Compound	Space group	Case	Theory	Remark	Result	measured
Al₂AsP	R3m	-	PBE	-	low-frequency dielectric constant 10.9	-
gallium lutetium aluminum oxide Ga₂LuAlO₆	R3	-2% [0001] uniaxial strain	SevenNet-l3i5 (machine-learned potential)	-	strain energy 2.894 meV per atom; uniaxial stress (+ tensile, − compressive) -4.429 GPa	-
molybdenum ruthenium nitride MoRuN₂	P3̄m1	-	MACE-MPA-0 (machine-learned potential)	doubtful: the cells may differ in a second way, such as a distortion that only some of them made, so their differences needn't come from the stated change	formation enthalpy 0.08 eV per atom	-
magnesium cadmium telluride MgCdTe₂	P4̄m2	-	revPBE	-	formation enthalpy -0.67 eV per atom	-
B2 RuAl	Pm-3m	-	PET-OMAD-S (machine-learned potential)	without LO-TO splitting	ω_max(Γ) 317 cm-1	-
niobium titanium oxide NbTi₃O₈	Immm	biaxially strained by -1% in the (001) plane	PBE	doubtful: the average over energy may be far from the value at the Fermi level itself, and can even change the other way	density of electronic states g(E) within roughly 0.4 eV on either side of the Fermi level 0.346 states/eV per atom	-
Eu-Y-Pt compound EuYPt	Pnma	-	PBE+U	-	net magnetic moment μ 2.52 μ_B/atom	-
lanthanum lutetium oxide LaLuO₃	P3m1	-1% [0001] uniaxial strain	LDA	-	calculated E_g 3.97 eV	LaLuO3 (Pnma): optical gap 5.6 eV (at an unstated temperature, on a single crystal)
BP	P6̄m2	biaxially strained by +2% in the (0001) plane, cell otherwise fixed	GFN1-xTB (tight binding)	-	hole effective mass (harmonic mean over directions) 0.331 m_e; strain energy 21.00 meV per atom; average in-plane stress (tensile positive) 10.01 GPa	-
NbWS3Se	C2/m	+0.75% biaxial strain in the (100) plane	PBE+D3(BJ)	-	unit-cell parameter a 24.91 Å; cell parameter along the b axis 3.284 Å; lattice parameter c 5.691 Å; theoretical density 6.612 g/cm3; average nearest-neighbor distance 2.445 Å; minimum first-shell coordination distance d_min of Se 2.548 Å	-
B₅GaN₄P₂	P3m1	-	PBE+D3(BJ)	-	formation enthalpy -0.08 eV per atom	-
B1 NY	-	-	PBE	-	isotropic Poisson ratio (VRH) 0.197; polycrystalline longitudinal sound velocity 7.437 km/s; transverse acoustic velocity v_T in polycrystalline form 4.569 km/s; Debye temperature (elastic) 612.1 K	-
VMo3N4	P-3m1	+1% biaxial strain in the (0001) plane	PBEsol	-	cell volume per atom 9.6 Å³/atom	-
rubidium calcium indium phosphide RbCaInP₂	P4̄m2	biaxially strained by -1.2% in the (001) plane	PBEsol+D3(BJ)	-	cell volume per atom 31.1 Å³/atom	-
Ge₃Ni₃PtSi	Pm	-	PET-OMat-S (machine-learned potential)	without LO-TO splitting	ω_max(Γ) 315 cm-1	-
scandium bismuth iron oxide ScBi₂FeO₆	R3	biaxially strained by -1% in the (0001) plane	HSE06	-	calculated E_g 3.31 eV	-
aluminum tin nitride AlSn₂N	P6₃/mmc	lattice parameters set to InSn₂N values	PBE	doubtful: the k-mesh, or the interpolation on it, may be too coarse	density of electronic states g(E) within roughly 0.2 eV on either side of the Fermi level 0.395 states/eV per atom	-
indium arsenide InAs	-	3 GPa	PBEsol	-	cell volume per atom 26.8 Å³/atom	InAs (F-43m) at ambient pressure: volume 27.79 Å³/atom (diffraction)
C₂Si₂SnV	P3m1	-	rev-vdW-DF2	-	formation enthalpy 0.23 eV per atom	-
Mn-Mo-Ga compound MnMoGa₂	P2₁/m	-	MACE-MPA-0 (machine-learned potential)	-	cell volume per atom 14.5 Å³/atom	-
yttrium gadolinium oxide YGdO₃	P3m1	+2% [11̄00] uniaxial strain	PBEsol	-	calculated E_g 3.31 eV	-
Ge₂PbSnTe₅	P3m1	biaxially strained by +1% in the (0001) plane	rev-vdW-DF2	-	unit-cell parameter a 4.317 Å; lattice parameter c 17.00 Å; theoretical density 6.713 g/cm3; average nearest-neighbor distance 2.979 Å; minimum first-shell coordination distance d_min of Pb 3.048 Å; longest Pb bond length in the first coordination shell 3.048 Å	-
potassium sodium lead nitride KNaPbN₂	P4̄m2	-	PET-MAD-S 1.6 (machine-learned potential)	without LO-TO splitting	ω_max(Γ) 422 cm-1	-
Cd6Te5Se	P31m	+0.8% biaxial strain in the (0001) plane	PBE+D3	-	hole effective mass (harmonic mean over directions) 0.144 m_e	-